AgCNO (Cmcm): theory against experiment

Band gap. Calculations give 3.79 eV with HISS, 3.59 eV with HSE06+D3, 3.20 eV with HSE, 4.02 eV with PBE0, 1.73 eV with DFT-LDA, 3.49 eV with GW (G0W0 from PBE), 3.76 eV with evGW0@PBEsol, 3.86 eV with evGW0@r2SCAN, 2.21 eV with r²SCAN, 1.99 eV with optB88-vdW, 3.11 eV with HLE17, 3.61 eV with GW (G0W0 from r2SCAN), 1.84 eV with vdW-DF-cx and 3.99 eV with RS-DDH. Measurements give 4.0 eV (optical gap, optical).

Density. Calculations give 3.91 g/cm³ with HSE06+D3, 3.88 g/cm³ with rev-vdW-DF2, 4.1 g/cm³ with optB86b-vdW, 4.243 g/cm³ with r2SCAN+D3(BJ), 4.21 g/cm³ with r2SCAN+D4 and 4.35 g/cm³ with r2SCAN+rVV10. Measurements give 4.107 g/cm³ (orthorhombic, single crystal, X-ray density, X-ray diffraction).